DFT results

optB86b-vdW gives mercury at the gallium position (Hg$_{\mathrm{Ga}}$) (site 3 of 4) in Al$_3$Ga$_4$N$_5$P$_2$ in Cm (1-in-8 replacement) (remark: doubtful) a cell spin magnetic moment of 0.001 μ_B and a maximum atom-resolved spin moment of 0.000 μ_B.

PBEsol gives a neutral gallium monovacancy (V$_{\mathrm{Ga}}$) (site 2 of 4) in AgGa$_9$Y$_2$ in P4/mmm (24 atoms/cell) a near-Fermi-level density of states (DOS, window half-width ≈ 0.4 eV) of 0.372 states/eV per atom.

GAM gives molybdenum at the tungsten position (Mo$_{\mathrm{W}}$) (10-fold site) in Al$_4$W in Cm (1-in-6 replacement) (remark: doubtful: it includes the strain energy of another functional's geometry) a ΔE$_{sub}$ of -0.73 eV.

SevenNet-l3i5 (machine-learned potential) predicts that AcLaSe$_4$Tl$_2$ in P2/m has a VRH shear modulus G of 14.37 GPa, a VRH Young's modulus of 37.21 GPa, a ν (Hill average) of 0.295, a longitudinal sound velocity v$_l$ (polycrystalline) of 2.726 km/s, a v$_t$ (polycrystal) of 1.470 km/s and a Debye temperature derived from elastic moduli of 150.7 K.

PBEsol gives iridium at the ruthenium position (Ir$_{\mathrm{Ru}}$) in Ca$_2$Ge$_2$NiRu in P$\bar{4}$m2 (1-in-4 replacement) a near-Fermi-level density of states (DOS, window half-width ≈ 0.4 eV) of 0.618 states/eV per atom.

HSEsol gives nickel at the palladium position (Ni$_{\mathrm{Pd}}$) in AgCa$_4$Pd in P4/mcc (1-in-4 replacement) a near-Fermi-level density of states (DOS, window half-width ≈ 0.4 eV) of 0.566 states/eV per atom.

HISS gives a (11$\bar{2}$0)-oriented surface of Cd$_2$MgSe$_4$Zn in P3m1 (6.3 Å thick film) an ionization potential (IP) of 6.78 eV.

mBEEF predicts that the (10-11) surface of La2PtAl6Si4 in R-3m (7.2 Å film) has a near-Fermi-level density of states (DOS, window half-width ≈ 0.2 eV) of 0.287 states/eV per atom.

r2SCAN gives phosphorus at the oxygen position (P$_{\mathrm{O}}$) (3-fold site) in InO$_6$SbSr$_2$ in C2/m (1-in-18 replacement) a cell spin magnetic moment of 1 μ_B and a maximum atom-resolved spin moment of 0.482 μ_B.

HSE06 gives a neutral platinum-on-calcium antisite (Pt$_{\mathrm{Ca}}$) in CaPPt$_3$ in Pm (30 atoms/cell) a near-Fermi-level density of states (DOS, window half-width ≈ 0.4 eV) of 0.304 states/eV per atom.

PBEsol predicts that gallium at the tin position (Ga$_{\mathrm{Sn}}$) in ζ-Cu$_{10}$Sn$_3$ in P6$_3$/m (1-in-6 replacement) (remark: doubtful) has a near-Fermi-level density of states (DOS, window half-width ≈ 0.4 eV) of 0.227 states/eV per atom.

r²SCAN+SOC gives Pb substituting for Li (site 1 of 3) in Li2PtO3 in C2/m (1 in 12) (remark: doubtful: it includes the strain energy of another functional's geometry) a ΔE$_{sub}$ of 5.24 eV.

PET-OMat-S (machine-learned potential) predicts that WN$_2$ (tungsten dinitride) in Fm$\bar{3}$m has a volume per atom of 10.1 A^3/atom. As measured, WN2 (R-3m) has a volume of 13.18 Å³/atom (diffraction).

PBEsol predicts that the (110) surface of Fe4Al3Si in P4/mmm (7.9 Å film) has a near-Fermi-level density of states (DOS, window half-width ≈ 0.2 eV) of 0.952 states/eV per atom, an electron spin polarization in an energy window around E$_F$ of -48.45 % and a maximum atom-resolved spin moment of 1.976 μ_B.

r2SCAN predicts that aluminum at the oxygen position (Al$_{\mathrm{O}}$) (site 2 of 2) in Ni$_4$O$_8$Sr in R$\bar{3}$m (1-in-16 replacement) has a cell spin magnetic moment of 9 μ_B and a maximum atom-resolved spin moment of 1.674 μ_B.

PET-OMat-S (machine-learned potential) predicts that Ca$_2$MnO$_8$V$_2$ in C2/m has a bulk modulus of 122 GPa.

AM05 gives a neutral sulfur monovacancy (V$_{\mathrm{S}}$) (site 1 of 7) in Bi$_2$Pb$_3$S$_6$ in P$\bar{1}$ (pure-element reservoirs, 44-atom supercell) (remark: doubtful: it includes the strain energy of another functional's geometry) a defect formation energy of 2.11 eV.

HISS predicts that SnB2TiO6 in R-3 has a calculated maximum gap around the Fermi energy of 3.841 eV and a calculated energy gap between occupied and unoccupied states of 3.841 eV.

HISS+SOC predicts that a (100)-oriented surface of PbSe$_5$Sr$_4$ in I4/m (19.6 Å thick film) has an electron affinity (EA) of 2.57 eV.

MGGAC predicts that a (100)-oriented surface of NaRbSe in P4/nmm (12.0 Å thick film) has an electron affinity (EA) of 1.24 eV.

HSE06+D3(BJ) gives phosphorus at the selenium position (P$_{\mathrm{Se}}$) (site 3 of 3) in Se$_6$Sn$_2$Zr in P$\bar{3}$m1 (1-in-24 replacement) (remark: doubtful: it includes the strain energy of another functional's geometry) a ΔE$_{sub}$ of 2.26 eV.

PBEsol gives Cl$_2$HgS$_2$Sb$_2$ in C2/m a CBM effective mass of 0.21 m₀.

HSE06+D3 predicts that an isolated sheet of GaSe$_2$ in P$\bar{1}$ (thickness 1 layer) has an electron affinity (EA) of 3.62 eV.

HSE06 predicts that a (100)-oriented surface of anti-ThCr2Si2-type BiGd$_2$O$_2$ (5.8 Å thick film) has a magnetic moment per atom of 2.84 μB/atom.

TM gives phosphorus at the cadmium position (P$_{\mathrm{Cd}}$) in cinnabar cadmium(II) telluride (1-in-12 replacement) (remark: doubtful: the moment doesn't fit the electron count, so bands are partly filled on this k-mesh) a cell spin magnetic moment of 0.889 μ_B and a maximum atom-resolved spin moment of 0.225 μ_B.

vdW-DF predicts that a (100)-oriented surface of NiPtRhW in I$\bar{4}$m2 (5.7 Å thick film) has a calculated VBM–CBM gap of 0.00 eV.

vdW-DF-cx gives a neutral Ca-on-Sr antisite in SrCaIr2Si2 in P4mm (24-atom cell) a near-Fermi-level density of states (DOS, window half-width ≈ 0.4 eV) of 0.472 states/eV per atom.

AM05 gives a (10$\bar{1}$0)-oriented surface of Co$_4$TaW in P$\bar{3}$m1 (4.0 Å thick film) a near-Fermi-level density of states (DOS, window half-width ≈ 0.2 eV) of 1.313 states/eV per atom, an electron spin polarization in an energy window around E$_F$ of -11.60 % and a maximum atom-resolved spin moment of 0.924 μ_B.

PBEsol predicts that lithium at the gold position (Li$_{\mathrm{Au}}$) in AuPtRhTi in I$\bar{4}$m2 (1-in-8 replacement) has a ΔE$_{sub}$ of -0.22 eV.

DD-r²SCANH gives CsLiGeF6 in C2 a calculated VBM–CBM gap of 12.25 eV.

SG4 gives a neutral selenium-on-nickel antisite (Se$_{\mathrm{Ni}}$) (4-fold site) in AgNi$_5$Se$_8$ in I$\bar{4}$m2 (28 atoms/cell) a near-Fermi-level density of states (DOS, window half-width ≈ 0.4 eV) of 0.590 states/eV per atom.

r2SCAN predicts that Mn substituting for Pd in HfPdCuIn in F-43m (1 in 8) has a unit-cell parameter a of 6.459 Å, an average distance from the dopant site to its 8 nearest neighbors of 2.802 Å and a relative change in mean atomic volume of 0.048 %.